First-principles data

[r2SCAN] tetragonal Ni2LaGeP (No. 129) (remark: metallic, and in good metals electrons carry most of the heat): B/G ratio = 1.89, speed of sound (longitudinal) = 5.55 km/s, v_t = 3.09 km/s, average sound speed v_avg = 3.44 km/s, characteristic Debye temperature Θ = 406 K, minimum phonon thermal conductivity = 1.0 W/(m·K) [experiment: Ni2LaGeP (alloy, I4/mmm): Debye temperature 369 K (calorimetric, T^3 term of heat capacity)]
[r2SCAN] TiTa2Se4 (C2/m) (remark: metallic, and in good metals electrons carry most of the heat): B/G ratio = 1.71, speed of sound (longitudinal) = 4.37 km/s, v_t = 2.50 km/s, average sound speed v_avg = 2.78 km/s, characteristic Debye temperature Θ = 305 K, minimum phonon thermal conductivity = 0.71 W/(m·K)
[r2SCAN] tetragonal praseodymium tetraboride (No. 127) (remark: metallic, and in good metals electrons carry most of the heat): B/G ratio = 1.11, speed of sound (longitudinal) = 8.38 km/s, v_t = 5.36 km/s, average sound speed v_avg = 5.89 km/s, characteristic Debye temperature Θ = 789 K, minimum phonon thermal conductivity = 2.2 W/(m·K)
[r2SCAN] Fe6AlSi (P4/mmm) (remark: metallic, and in good metals electrons carry most of the heat): B/G ratio = 2.38, speed of sound (longitudinal) = 6.12 km/s, v_t = 3.18 km/s, average sound speed v_avg = 3.55 km/s, characteristic Debye temperature Θ = 465 K, minimum phonon thermal conductivity = 1.3 W/(m·K)
[r2SCAN] YAgF4 (I41/amd): B/G ratio = 3.23, speed of sound (longitudinal) = 4.94 km/s, v_t = 2.31 km/s, average sound speed v_avg = 2.60 km/s, characteristic Debye temperature Θ = 321 K, minimum phonon thermal conductivity = 0.91 W/(m·K)
[r2SCAN] monoclinic hafnium niobium iron silicide (HfNbFeSi2) (No. 12) (remark: metallic, and in good metals electrons carry most of the heat): B/G ratio = 1.61, speed of sound (longitudinal) = 6.08 km/s, v_t = 3.54 km/s, average sound speed v_avg = 3.93 km/s, characteristic Debye temperature Θ = 475 K, minimum phonon thermal conductivity = 1.2 W/(m·K)
[r2SCAN] LaNiN3 (C2/m): B/G ratio = 3.15, speed of sound (longitudinal) = 4.44 km/s, v_t = 2.10 km/s, average sound speed v_avg = 2.36 km/s, characteristic Debye temperature Θ = 279 K, minimum phonon thermal conductivity = 0.76 W/(m·K)
[r²SCAN+U] cubic sodium thallium molybdenum fluoride (NaTl2MoF6) (No. 225): B/G ratio = 2.20, speed of sound (longitudinal) = 3.47 km/s, v_t = 1.85 km/s, average sound speed v_avg = 2.06 km/s, characteristic Debye temperature Θ = 244 K, minimum phonon thermal conductivity = 0.63 W/(m·K)
[r2SCAN] trigonal Mg-Ti-Pd-Ga compound MgTiPd2Ga2 (No. 164) (remark: metallic, and in good metals electrons carry most of the heat): B/G ratio = 2.68, speed of sound (longitudinal) = 4.62 km/s, v_t = 2.31 km/s, average sound speed v_avg = 2.59 km/s, characteristic Debye temperature Θ = 306 K, minimum phonon thermal conductivity = 0.81 W/(m·K)
[r²SCAN+rVV10] triclinic C5H12CuIN2S (No. 2): B/G ratio = 1.91, speed of sound (longitudinal) = 3.40 km/s, v_t = 1.89 km/s, average sound speed v_avg = 2.10 km/s, characteristic Debye temperature Θ = 283 K, minimum phonon thermal conductivity = 0.81 W/(m·K)
[r²SCAN+rVV10] monoclinic PdB2F8 (No. 12): B/G ratio = 2.27, speed of sound (longitudinal) = 3.21 km/s, v_t = 1.69 km/s, average sound speed v_avg = 1.89 km/s, characteristic Debye temperature Θ = 249 K, minimum phonon thermal conductivity = 0.72 W/(m·K)
[r2SCAN] triclinic Gd2MoO12Se3 (No. 2): B/G ratio = 2.09, speed of sound (longitudinal) = 4.74 km/s, v_t = 2.56 km/s, average sound speed v_avg = 2.86 km/s, characteristic Debye temperature Θ = 357 K, minimum phonon thermal conductivity = 0.97 W/(m·K)